1. BaMoS3 (space group No. 11): r²SCAN cell volume per atom 26.1 Å3/atom
2. BaCu3 (space group No. 147), spin-restricted: r²SCAN cell volume per atom 23.6 Å3/atom
3. PbSn6GeS8 (space group R3): optB88-vdW cell volume per atom 26.4 Å3/atom
4. Cs2LiNbSe4 (space group No. 5): HSEsol cell volume per atom 34.4 Å3/atom
5. WFe4B2P (space group No. 140), u: 6.6, double counting: fixed, bands: pbesol, kelvin: 600: PBEsol+DMFT at 600 K with U = 6.6 eV, no U on the anions and a fixed double counting proportion of states on the magnetic ions at the poorer edge of the DMFT band gap, defined as 0 if the gap is absent or set by a broad band 0.00 %
6. CaMn3O4 (space group No. 121): HSE calculated band gap 2.23 eV
7. MgAl2O4 spinel (space group Fd-3m): r²SCAN bulk elastic modulus 201 GPa [experiment: bulk modulus = 192 GPa (spinel, 298 K)]
8. Zn3CoTaN4 (space group P21/c): r²SCAN D_calc 7.23 g cm⁻³, decomposition energy (negative if stable) 83 meV/atom, cohesive energy 4.42 eV per atom, total DOS at the Fermi energy 0.10 per eV per atom
9. CuFeO2 (space group No. 161): r2SCAN+U maximum on-site magnetic moment 3.75 μB, saturation magnetization 0.00 T, ferromagnetic stabilization energy relative to the lowest competing magnetic order -177 meV per magnetic atom [experiment: CuFeO2 (delafossite, rhombohedral, R-3m): saturation moment per atom = 1.25 μB (powder, in a saturating field, 8 K, pulsed-field magnetization); CuFeO2 (R-3m): ordered moment = 4.4 μB (for Fe, by neutron diffraction)]
10. MgFeVO4 (space group No. 74): HSE net spin moment 0.43 μ_B/atom
11. SrHgSn (space group No. 216), (1 0 0) surface: r2SCAN+rVV10 surface energy per unit area 0.76 J/m²
12. BaZn2AsP (space group Pnma): r²SCAN D_calc 5.61 g cm⁻³, cohesive energy 3.10 eV per atom
13. TcMn2C (space group No. 63): r²SCAN D_calc 8.40 g cm⁻³, cohesive energy 5.07 eV per atom, total DOS at the Fermi energy 0.532 per eV per atom
14. Bi2SnTe5 (space group No. 164): r2SCAN+rVV10 cell volume per atom 34.0 Å3/atom
15. Na2LiNb2O6 (space group C2/m): r²SCAN maximum on-site magnetic moment 0.19 μB, saturation magnetization 0.00 T, ferromagnetic stabilization energy relative to the lowest competing magnetic order -1.4 meV per magnetic atom
16. ZrNbFe2Co2Ga2 (space group No. 115): r2SCAN+rVV10 ΔEf -0.27 eV per atom